Crystal & Symmetry & Case & expt. & Theory & Remark & Result \\
\hline
CdSnO2 & P4mm, no. 99 & - & - & r2SCAN+D3(BJ) & - & calculated bandgap 0.70 eV \\
double perovskite Ba2CaIrO6 & - & - & - & GGA-PBE & not the ground state & largest atomic spin magnetic moment 1.130 Bohr magnetons \\
HfGeW2O10 & Pmm2, no. 25 & (001) plane strained biaxially by -3% & - & GGA-PBEsol & doubtful & elastic strain energy 33.12 meV/atom \\
MgCdSSe & R3m, no. 160 & - & - & vdW-DF & - & calculated bandgap 1.66 eV \\
anatase-type ZrO2 & - & (110) plane strained biaxially by -3% & - & GGA-PBEsol & - & εzz (z normal to the (110) plane) 3.834 % \\
Na2CoSiO4 & C2/m, no. 12 & - & - & GGA-PBE & - & formation energy per atom -1.76 eV/atom \\
ZnAl2Se4 & I-4, no. 82 & -3% strain applied along the [001] axis & - & GGA-PBE & - & average lateral strain 1.115 % \\
KScO2 & R-3m, no. 166 & - & - & SevenNet-0 (machine-learned potential) & - & formation energy per atom -2.80 eV/atom \\
NaLiI6O16 & P-4, no. 81 & (100) plane strained biaxially by +0.8% & - & PET-OMat-S (machine-learned potential) & doubtful: the cells may differ in a second way, such as a distortion that only some of them made, so their differences needn't come from the stated change & elastic strain energy -1.116 meV/atom; average in-plane normal stress (+ tensile, − compressive) 0.042 GPa \\
MgTiO3 & P4mm, no. 99 & - & MgTiO3 (R-3): volume 10.25 Å³/atom (diffraction) & PET-OMAD-S (machine-learned potential) & - & volume 12.1 A^3/atom \\
ordered Sn0.5Si0.5O2 & P2, no. 3 & - & - & PBE+D3 & - & formation energy per atom -1.92 eV/atom \\
Cs3PBr6 & Fm-3m, no. 225 & - & - & vdW-DF-cx & - & electron effective mass m* 0.51 m_e \\